According to PBE, marcasite-type FeP2 (#58) has an atomic volume of 13 Å³ per atom.

At the PBE level, ZnSiN2 (#156) (+3% (11-20) biaxial strain) shows an atomic volume of 11 Å³ per atom.

At the PBE level, TiNb2N3 (C2/c) shows an atomic volume of 10 Å³ per atom.

According to PET-MAD-S 1.6 (machine-learned potential), ordered Sn0.5Si1.5GeC (#8) (remark: doubtful: it relaxed to a cell whose proportions differ from the given one's by over 8%) has an atomic volume of 16 Å³ per atom.

At the PET-OMat-S (machine-learned potential) level, Ni13Y3B2 (#191) shows an atomic volume of 13 Å³ per atom.

At the r2SCAN level, Ag2Pt (#225) shows an atomic volume of 20 Å³ per atom.

According to PBEsol, Al4Pd (#68) has an atomic volume of 17 Å³ per atom.

At the LDA level, Sb2Se2Te (#160) shows an atomic volume of 27 Å³ per atom. Experiment gives it a volume of 28.79 Å³/atom (diffraction).

At the Tersoff (force field) level, Ge3Si13 (Pm) shows an atomic volume of 20 Å³ per atom.

At the PBE level, ordered Sc0.5In0.5N (#227) shows an atomic volume of 12 Å³ per atom.

At the Stillinger-Weber (force field) level, ordered Hg0.5Zn0.5S (#8) (-0.75% (010) biaxial strain) shows an atomic volume of 22 Å³ per atom.

At the PBEsol level, B1 PbS shows an atomic volume of 26 Å³ per atom. When it is measured, the volume is 25.98 Å³/atom (200 K, diffraction).

At the r2SCAN level, Bi3In5 (#140) (+1.5% [110] uniaxial strain) shows an atomic volume of 29 Å³ per atom.

At the SevenNet-0 (machine-learned potential) level, R-Nb2O5 shows an atomic volume of 15 Å³ per atom. Measurements on it find a volume of 14.64 Å³/atom (diffraction).

At the CHGNet 0.3.0 (machine-learned potential) level, NbTiO4 (#119) shows an atomic volume of 13 Å³ per atom.

According to SevenNet-l3i5 (machine-learned potential), ZnLi2GeO4 (#12) has an atomic volume of 9 Å³ per atom.